Calculated properties

According to DFT (PBE), the (100) surface of CdHg4S5 (I-4m2) (8.5 Å film) has an electron affinity of 4.84 eV.
At the optB88-vdW level, the (100) O6SnSr2Ti surface (P4/mbm) (11.3 Å film) shows an electron affinity of 3.87 eV.
According to DFT (PBE), the (0001) β-trigermanium tetranitride surface (P63/m) (6.2 Å film) has an electron affinity of 4.95 eV.
At the DFT (PBEsol) level, the (11-20) CuInSTe surface (R3m) (4.2 Å film) shows an electron affinity of 3.99 eV.
According to DFT (LDA), the (10-10) 2H-aluminium nitride surface (16.2 Å film) has an electron affinity of 3.18 eV. In the lab, AlN (P63mc) shows an electron affinity of 1.9 eV.
At the DFT (PBEsol) level, the (10-10) 4H-germanium surface (P63/mmc) (3.5 Å film, hydrogen-capped) shows an electron affinity of 3.28 eV.
According to r²SCAN+rVV10, the (110) zinc-blende mercury(II) selenide surface (8.7 Å film) has an electron affinity of 4.74 eV.
At the TPSS level, an isolated sheet of MoO3SW (remark: doubtful) shows an electron affinity of 4.01 eV.
According to PW91, the (0001) surface plane of low quartz (silicon(IV) oxide) (16.4 Å film) has an electron affinity of 4.50 eV. As measured, SiO2 (amorphous) has an electron affinity of 0.9 eV (298 K).
At the LAK level, the (010) surface plane of zirconium titanate (ZrTiO4) (P21212) (10.3 Å film) shows an electron affinity of 3.78 eV.
According to PBE+D3, the (11-20) surface of KCaCO3F (P-6m2) (12.7 Å film) has an electron affinity of 1.72 eV.
At the DFT (PBEsol) level, the (001) α-sodium vanadium trioxide surface (C2/c) (11.1 Å film) shows an electron affinity of 3.89 eV.
According to HSE03, the (11-20) GeSi2 surface (P3m1) (7.8 Å film, hydrogen-capped) has an electron affinity of 3.29 eV.
At the RPBE level, the (110) surface plane of hafnium zirconate (HfZrO4) (I41/a) (7.1 Å film) shows an electron affinity of 1.97 eV.
According to DFT (LDA), an isolated sheet of GaInSe2 (P3m1) (3 layers) (remark: doubtful) has an electron affinity of 4.91 eV.
According to PBE0@PBE, an isolated sheet of SSe3Zr2 (Cm) (2 layers) has an electron affinity of 4.47 eV.
According to DFT (LDA), the (11-20) surface plane of aluminium monoxycarbide (Al2CO) (P-6m2) (5.1 Å film) has an electron affinity of 3.26 eV.
According to r²SCAN+rVV10, an isolated sheet of BiSbSnTe4 (R3m) (1 layer) (remark: doubtful) has an electron affinity of 4.22 eV.
According to SCAN, the (010) Al6As3P2Sb surface (Cm) (18.2 Å film) has an electron affinity of 3.72 eV.
According to revPBE+D3(BJ), an isolated sheet of AsGeSe (Pnna) (1 layer) has an electron affinity of 3.57 eV.
At the DFT (LDA) level, an isolated sheet of indium(II) selenide (InSe) (R3m) (1 layer) shows an electron affinity of 4.70 eV. Measurements on InSe (layered, R3m) find an electron affinity of 4.45 eV (few layers).
At the hybrid DFT (HSE06) level, the (100) surface plane of calcium metatantalate (CaTa2O6) (P42/mnm) (9.8 Å film) shows an electron affinity of 4.26 eV.
According to HSE06@PBE, the (11-20) AlGaN2 surface (P3m1) (4.7 Å film) has an electron affinity of 3.51 eV.
According to HSE03, the (11-20) surface of Al2GaNP2 (P3m1) (7.3 Å film) has an electron affinity of 3.89 eV.
At the PBE+D3(BJ) level, the (11-20) surface plane of lithium indium ditelluride (LiInTe2) (P3m1) (4.6 Å film) shows an electron affinity of 3.55 eV.
According to PBE0@PBE, the (100) GeSi5 surface (Imm2) (5.8 Å film, hydrogen-capped) has an electron affinity of 2.67 eV.
At the HSE06@PBE level, the (100) CdS3Zn2 surface (I-4m2) (3.9 Å film) shows an electron affinity of 3.34 eV.
According to DFT (PBE), a (11-20) surface slab of Ga2PSb (about 8 Å thick ({110} on the underlying cubic axes)) has an electron affinity of 3.98 eV.
At the PBE+D3(BJ) level, an isolated sheet of CdI2-type magnesium diiodide (P-3m1) (1 layer) shows an electron affinity of 2.69 eV.
At the revPBE level, an isolated sheet of Hf2S8SnTi (P2/m) (1 layer) shows an electron affinity of 5.64 eV.
According to r²SCAN+SOC, the (110) surface plane of tantalum(IV) carbide (TaC) (F-43m) (6.8 Å film) has an electron affinity of 4.09 eV.
At the HSE06@PBE level, the (001) surface of HfGeO4 (I41/a) (10.6 Å film) shows an electron affinity of 3.61 eV.